First-principles data

compound; symmetry; system; functional; remark; top optical phonon [cm⁻¹]; experiment
cadmium chloride CdCl2; -; 2D sheet, +3% in-plane uniaxial strain perpendicular to the shortest lattice vector; SevenNet-0+D3(BJ) (machine-learned potential); without LO-TO splitting; 199; -
strontium copper gallium phosphide SrCuGaP2; #119; -; WC; without LO-TO splitting; 305; -
WMoS3Se; #156; -; PBE+D3(BJ); without LO-TO splitting; 443; -
Co8Sb3As; #99; -; SevenNet-l3i5 (machine-learned potential); without LO-TO splitting; 262; -
lanthanum samarium copper oxide LaSmCuO4; #107; -; MACE-MPA-0 (machine-learned potential); without LO-TO splitting; 482; -
LaCuOTe; P4/nmm; -; PET-OMAD-S+D3(BJ) (machine-learned potential); "doubtful: it relaxed to a cell whose proportions differ from the given one's by over 8%; without LO-TO splitting"; 363; -
zirconium tin sulfide ZrSn3S8; #166; (0001) in-plane biaxial strain of -0.75%; DFT (PBE); without LO-TO splitting; 317; -
titanium oxide TiO2; #154; -; rigid-ion Morse (force field); without LO-TO splitting; 951; TiO2 (rutile, P42/mnm): highest zone-centre phonon = 24.78 THz (B2g mode, Raman scattering)
cubic Li3Bi; -; -1.5% uniaxial deformation along [111]; DFT (r2SCAN); without LO-TO splitting; 332; -
HgZn3Te4; P3m1; -; DFT (PBEsol); without LO-TO splitting; 192; -
CoPtGeSi; #25; -; PET-OMat-S (machine-learned potential); without LO-TO splitting; 370; -
gallium arsenide GaAs; -; +1% uniaxial deformation along [110]; RPBE; without LO-TO splitting; 248; unstrained GaAs (F-43m): highest zone-centre phonon = 268.2 cm⁻¹ (far-infrared ellipsometry)
YInN2; P4/mmm; -; DFT (PBE); without LO-TO splitting; 445; -
Ti4VC2N3; R3m; -; PET-MAD-S 1.6 (machine-learned potential); without LO-TO splitting; 658; -
GaB3N2P2; #44; (010) in-plane biaxial strain of +0.8%; PBE+D3(BJ); without LO-TO splitting; 1184; -
gallium nitride GaN; -; (0001) in-plane biaxial strain of +1.2%; GFN1-xTB (tight binding); without LO-TO splitting; 457; unstrained GaN (P63mc): highest zone-centre phonon = 692 cm⁻¹ (300 K, inelastic x-ray scattering)
TiW2Si2C5; #160; -; MACE-MPA-0 (machine-learned potential); without LO-TO splitting; 706; -
PtTe2; P-3m1; -; rev-vdW-DF2; without LO-TO splitting; 164; -
cubic ReO3; #221; uniaxially strained by +2% along [001], zero transverse strain; DFT (PBEsol); without LO-TO splitting; 708; -
BN; #187; (0001) in-plane biaxial strain of +4.5%; vdW-DF; without LO-TO splitting; 1117; unstrained BN (hexagonal, AA' stacking, P63/mmc): highest zone-centre phonon = 1366 cm⁻¹ (Raman spectroscopy)
Ba3Sn3SiGe2; R32; -; SevenNet-0 (machine-learned potential); without LO-TO splitting; 217; -
Ge2SSe; -; sheet; DFT (PBEsol); without LO-TO splitting; 311; -
HfZrSi4N6; #156; -; PET-OMat-S (machine-learned potential); without LO-TO splitting; 857; -
cubic SnTe; -; -; DFT (PBEsol); "doubtful; without LO-TO splitting"; 27; zone-centre TO phonon = 3.2 meV, or 25.8 cm⁻¹ (rock salt, 4 K)
indium gallium phosphide In2GaP3; #44; -; DFT (r2SCAN); without LO-TO splitting; 365; -
cadmium zinc sulfide CdZnS2; #156; uniaxially strained by +1.5% along [1-100], zero transverse strain; DFT (PBE); without LO-TO splitting; 304; -
cadmium zinc telluride CdZn3Te4; #156; (0001) in-plane biaxial strain of -1.2%; DFT (PBEsol); without LO-TO splitting; 197; -
rutile MnF2; -; -; DFT (PBEsol); "not the ground state; without LO-TO splitting"; 464; highest zone-centre phonon = 480.5 cm⁻¹ (rutile, antiferromagnetic, 5 K, Raman scattering)
TlAlPAs; #156; -; DFT (PBEsol); without LO-TO splitting; 373; -
SnWO5; Cc; -; PET-OMat-S (machine-learned potential); without LO-TO splitting; 935; -
SnSi3O8; #42; -; DFT (PBEsol); without LO-TO splitting; 1190; -
tin magnesium oxide Sn3MgO4; #38; -; PBE+D3(BJ); without LO-TO splitting; 565; -